* germanium disulfide (space group P6₂22, No. 180): PBE volume 30.3 Å³ per atom [experiment: GeS2 (I-42d): volume = 22.88 Å³/atom (diffraction)]
* forsterite (magnesium orthosilicate), at 7.5 GPa: HSE06@PBE calculated smallest direct gap 7.089 eV [experiment: Mg2SiO4 (forsterite, Pnma) at ambient pressure: optical gap = 7.5 eV (single crystal, onset of absorption, possibly excitonic, band gap may be higher, optical transmission)]
* CaMgPI (space group R3m): PBE0@PBE calculated band gap 3.38 eV
* K₅NBr₂ (space group P4/mmm, No. 123), at 0.5 GPa: PBE change in volume -3.899 %
* CaAgAs (space group P6₃/mmc, No. 194): PBE (remark: without LO-TO splitting) top optical phonon 224 cm⁻¹
* CoNiB (space group Ima2, No. 46): PBEsol net moment 0.10 μB per atom
* Li₃In (space group Fm3̄m, No. 225): PBE+D3(BJ) calculated band gap 0.00 eV
* CoPt₂RuSi₄ (space group Pm, No. 6), at 6 GPa: PBEsol volume 13.3 Å³ per atom
* NaBaZrBiO₆ (space group P4/nmm, No. 129): r2SCAN energy relative to the F-43m order -3.303 meV/atom
* wurtzite magnesium oxide (space group P6₃mc, No. 186), -3% biaxial strain in the (11-20) plane: rigid-ion Morse (force field) lowest optical phonon at the zone centre (negative if imaginary) 164.4 cm⁻¹
* Zr₂TiGeO₈ (space group Cm, No. 8): LDA (remark: doubtful) hole mass (harmonic mean over directions) 3.039 m_e
* germanium selenide (space group Fm3̄m, No. 225), on the lattice of SnSe: PBEsol mean distance to the nearest neighbour 2.971 Å, mean distance from the Ge site to its 6 nearest neighbours 2.971 Å
* TiS2, sheet, on the lattice of VS2: r2SCAN (remark: doubtful) work function 5.78 eV
* In₆AlAs₇ (space group I4̄m2, No. 119): PBE0 calculated smallest direct gap 1.253 eV
* Mo4Cr4CN7 (space group P3m1), -1% biaxial strain in the (0001) plane: MACE-MPA-0 (machine-learned potential) volume 9.1 Å³ per atom
* NaCl-type zinc selenide: PBE+D3(BJ) (remark: doubtful) density of states within about 0.2 eV of the Fermi level 0.282 states/eV per atom